Computed values

| Crystal | Symmetry | System | experimental value | Functional | Result |
|---|---|---|---|---|---|
| O2Si | P6222 | - | volume = 13.23 Å³/atom (diffraction) | PBE | cell volume per atom 14.0 Å3/atom |
| Ba2ZrSnO6 | P4/mmm | +3% biaxial strain in the (100) plane, other dimensions held | unstrained BaZr0.5Sn0.5O3 (alloy, Pm-3m): band gap = 4.2 eV (UV-vis diffuse reflectance at room temperature) | HSE06@PBE | calculated lowest direct band-gap energy E_dir 3.543 eV |
| tetragonal HfO2 | - | - | HfO2 (phase not stated): Poisson's ratio = 0.2 | PET-OMAD-S+D3(BJ) (machine-learned potential) | elastic constant C44 41.88 GPa; VRH Poisson's ratio 0.307 |
| Ag3Ni3Sn2 | P4mm | +1.5% shear strain between [110] and [001] | - | PBEsol | ⟨dNN⟩ 2.640 Å; distance from tin to the closest atom in its first coordination shell 2.547 Å; largest Sn–ligand distance in the first coordination shell 3.200 Å |